Ta3AlC2 (P63/mmc, hexagonal) | r2SCAN meta-GGA | volume per atom 13 A^3/atom [lab value: volume = 13.32 Å³/atom (293 K, diffraction)]
NdHg(110) [Pm-3m]/RbErO2(10-14) [R-3m] Schottky contact | r2SCAN+rVV10 with HSE06 band edges (remark: this method failed a lab check: a barrier's change between two metals on one substrate; 4f levels left out) | φ_Bn 0.908 eV | φ_Bp 4.18 eV
strontium metaniobate (010) [P21/c] covered by platinum(110) [Fm-3m], lattice match 2 | r2SCAN+rVV10 | shortest interfacial contact distance 1.98 Å | interfacial dipole shift 0.955 eV
P-4m2 AlGaAs2(100) [zincblende (110)] on Fm-3m MgO(100) | r2SCAN+rVV10 with HSE06 band edges | valence band offset E_v(film) − E_v(substrate) 3.20 eV | conduction band offset E_c(film) − E_c(substrate) -1.74 eV
iron platinum (100) [P4/mmm]/gallium phosphide (110) [F-43m] Schottky contact | r2SCAN+rVV10 with HSE06 band edges (remark: this method failed a lab check: a barrier's change between two metals on one substrate) | φ_Bn 1.28 eV | φ_Bp 0.928 eV
InxGa1−xAs (x = 0.875)–In0.8125Ga0.1875As0.75P0.25 heterointerface on a (110) InAs0.75P0.25 substrate | HSE06 + SOC | conduction band offset E_c(second layer) − E_c(first layer) 0.0765 eV | valence band offset E_v(first layer) − E_v(second layer) 0.0587 eV | computed energy gap of the first layer 0.333 eV | computed energy gap of the second layer 0.468 eV
interface between vanadium(110) and lanthanum oxybromide (001) | r2SCAN+rVV10 with HSE06 band edges | φ_Bn 1.19 eV
2D heterostructure gallium(II) sulfide/hafnium nitride chloride | r2SCAN+rVV10 | E_b 12.9 meV/Å^2 | interlayer distance d 3.38 Å | dipole-induced potential step at the interface 0.0627 eV